{"compound": "SSb4SeTe4", "space_group": "Cm, #8", "method": "rVV10", "shear modulus (VRH average) [GPa]": 14.75, "polycrystalline Young's modulus (Hill) [GPa]": 38.89, "isotropic Poisson ratio (VRH)": 0.318}
{"compound": "Co2LaLuSi2", "space_group": "Imma, #74", "method": "PBEsol+DMFT", "highest long-lived on-site d-electron moment in the paramagnetic (PM) phase [μ_B]": 0.126, "maximum instantaneous local moment of a d shell [μ_B]": 1.384, "quasiparticle mass enhancement": 1.157}
{"compound": "HgNa2S2", "space_group": "I4/mmm, #139", "method": "vdW-DF3-opt1", "calculated E_g^dir [eV]": 1.774}
{"compound": "Cl2H2K3NaO2", "space_group": "Pm, #6", "method": "DFT (PBEsol)", "average electronic part of the relative permittivity": 2.440, "zero-frequency electronic refractive index (directional average)": 1.562}
{"compound": "BaAg2HfSe2S2", "space_group": "C2", "method": "hybrid DFT (HSE06)", "remark": "doubtful: it includes the strain energy of another functional's geometry", "mixing enthalpy with respect to I222 BaAg2HfSe4 and I222 BaAg2HfS4 [meV atom⁻¹]": 3.190}
{"compound": "CN2NbW2", "space_group": "Imm2, #44", "method": "DFT (PBEsol)", "remark": "without LO-TO splitting", "maximum zone-center phonon frequency (no LO-TO splitting) [cm^-1]": 722}
{"compound": "Al3CuLa", "space_group": "I4mm, #107", "method": "DFT (PBEsol)", "volume [Å3/atom]": 19.2}
{"compound": "α-tin(II) sulfide", "system": "+1.2% biaxial strain in the (010) plane", "method": "PET-OMat-S (machine-learned potential)", "volume [Å3/atom]": 26.1, "experimental value": "unstrained SnS (Pnma): volume 24.19 Å³/atom (diffraction)"}
{"compound": "LaPt4Zn2", "space_group": "I4/mmm, #139", "method": "PET-OMat-S (machine-learned potential)", "compression modulus [GPa]": 136}
{"compound": "AsCaIr", "space_group": "P-6m2, #187", "method": "PBEsol+SOC", "DOS within ~0.2 eV of E_F [states/eV per atom]": 0.694, "⟨v_F⟩ [10⁵ m/s]": 4.562}
{"compound": "NiAs-type IrSb", "method": "LAK", "volume [Å3/atom]": 20.2}
{"compound": "Ir3Ru", "space_group": "Pm-3m, #221", "method": "RPA@r²SCAN", "E − E(I4/mmm) [meV atom⁻¹]": -8.82}
{"compound": "MgPt2Sc2", "space_group": "Immm, #71", "method": "PET-OMat-S (machine-learned potential)", "wavenumber of the lowest-lying optical phonon at the Brillouin zone centre (negative if imaginary) [cm^-1]": 90.44}
{"compound": "GaKTe2", "space_group": "I4/mcm, #140", "method": "hybrid DFT (HSE06)", "calculated E_g^dir [eV]": 1.729}
{"compound": "Al3SnSr2", "space_group": "R-3m, #166", "method": "MACE-MPA-0 (machine-learned potential)", "shear modulus (VRH average) [GPa]": 28.76, "polycrystalline Young's modulus (Hill) [GPa]": 71.01, "second-order elastic constant C11 [GPa]": 87.85, "second-order elastic constant C12 [GPa]": 24.59, "second-order elastic constant C13 [GPa]": 27.96, "second-order elastic constant C33 [GPa]": 66.87}
{"compound": "AsCs2SbZn2", "space_group": "P-6m2, #187", "method": "DFT (PBEsol)", "enthalpy of formation [eV/atom]": -0.37}
{"compound": "half-Heusler IrSbTi", "method": "DFT (LDA)", "calculated electronic band gap [eV]": 0.80, "experimental value": "optical gap 2.4 eV (diffuse reflectance)"}
{"compound": "rock salt hafnium mononitride", "system": "+1.6% uniaxial strain along [111], other dimensions held", "method": "DFT (r2SCAN)", "remark": "doubtful: the differences between the cells may be largely numerical noise or rounding", "directionally averaged bare plasma frequency [eV]": 9.199, "experimental value": "HfN (Fm-3m): plasma energy 8.09 eV (film, 295 K, Drude-Lorentz fit to published optical spectra)"}
{"compound": "W6MoRh", "space_group": "Cmmm", "method": "DFT (PBEsol)", "calculated electronic band gap [eV]": 0.00}
{"compound": "PdPt3S8", "space_group": "P-3m1, #164", "method": "DFT (LDA)", "remark": "doubtful: it includes the strain energy of another functional's geometry", "enthalpy of formation [eV/atom]": -0.49}
{"compound": "AsIn4PSb2", "space_group": "I-42m, #121", "method": "DFT (r2SCAN)", "enthalpy of formation [eV/atom]": -0.28}
{"compound": "ZrCl4 (zirconium(IV) chloride)", "space_group": "I-42m, #121", "method": "PET-OMAD-S+D3(BJ) (machine-learned potential)", "volume [Å3/atom]": 28.9, "experimental value": "ZrCl4 (P2/c): volume 27.82 Å³/atom (diffraction)"}
{"compound": "SrZnHgAl2", "space_group": "Cmcm", "method": "DFT (r2SCAN)", "mean bond length at the Hg site for 5-fold coordination [Å]": 2.731}
{"compound": "Br3ClH3I2Li3", "space_group": "Cm, #8", "system": "+1% biaxial strain in the (001) plane, other dimensions held", "method": "DFT (r2SCAN)", "strain energy [meV atom⁻¹]": 0.471, "mean in-plane stress (negative in compression) [GPa]": 0.289}
{"compound": "Au4InSr", "space_group": "F-43m, #216", "method": "r²SCAN-L", "enthalpy of formation [eV/atom]": -0.42}
{"compound": "Ti3Te", "space_group": "Cmcm", "method": "OFR2", "DOS within ~0.2 eV of E_F [states/eV per atom]": 0.884}
{"compound": "RbKCaH4", "space_group": "I4mm", "method": "SevenNet-l3i5 (machine-learned potential)", "remark": "without LO-TO splitting", "maximum zone-center phonon frequency (no LO-TO splitting) [cm^-1]": 1017}
{"compound": "AcCuO6Se", "space_group": "P312, #149", "method": "r²SCAN+rVV10", "volume [Å3/atom]": 12.9}
{"compound": "Al4Ca3Cd2", "space_group": "P-62m, #189", "method": "DFT (r2SCAN)", "theoretical density [g/cm^3]": 3.574, "mean NN distance [Å]": 2.923, "lattice parameter a [Å]": 7.664, "c [Å]": 4.138, "average distance from the Cd site to its 9 nearest neighbors [Å]": 3.078}
{"compound": "Ag2Al3Sr", "space_group": "P6/mmm, #191", "system": "on the lattice of SrPd2Al3", "method": "DFT (PBEsol)", "wavenumber of the lowest-lying optical phonon at the Brillouin zone centre (negative if imaginary) [cm^-1]": 112.3}
{"compound": "BaCaHSb", "space_group": "P-6m2, #187", "method": "hybrid DFT (HSE06)", "maximum phonon frequency at Γ (simulation cell) [cm^-1]": 791.5}
{"compound": "Cu2Hf3Zn", "space_group": "P4/mmm, #123", "method": "PET-OMat-S (machine-learned potential)", "wavenumber of the lowest-lying optical phonon at the Brillouin zone centre (negative if imaginary) [cm^-1]": 64.79}